DFT results

According to DFT-PBEsol, AlInO$_{3}$ in R3c (in the unit cell of BiAlO$_{3}$) has a calculated minimum vertical band gap of 1.934 eV.
According to GLLB-SC, a sheet of PtSe2 (-1.2% uniaxial strain in its plane, at right angles to a shortest lattice vector) has a calculated minimum vertical band gap of 2.178 eV.
According to HSE06@PBE, Ge$_{3}$SiO$_{8}$ in P2/m has a calculated minimum vertical band gap of 4.243 eV.
At the DFT (LDA) level, RbNaHI in P4mm shows a calculated minimum vertical band gap of 3.277 eV.
According to GLLB-SC, Ge$_{2}$SSe in P2$_{1}$/m (-1.5% [010] uniaxial strain) has a calculated minimum vertical band gap of 1.695 eV. Experimentally, unstrained Ge2SSe (alloy, Pnma) has a smallest direct gap of 1.38 eV (polarised absorption and photoreflectance).
At the DFT-HSE06 level, a 2D slab of Sn$_{2}$SSe shows a calculated minimum vertical band gap of 1.737 eV.
According to DFT-PBE, ZrTiO4 in I-4m2 (-3% uniaxial strain along [001]) has a calculated minimum vertical band gap of 2.449 eV. Experiment gives unstrained ZrTiO4 (alloy, Pbcn) a band gap of 3.65 eV (diffuse reflectance at room temperature).
At the PBE0 level, SnS$_{2}$ in I$\bar{4}$2d shows a calculated minimum vertical band gap of 3.349 eV. In experiments on SnS2 (CdI2 type, P-3m1), the smallest direct gap is 2.88 eV (single crystal, forbidden direct transitions, optical absorption).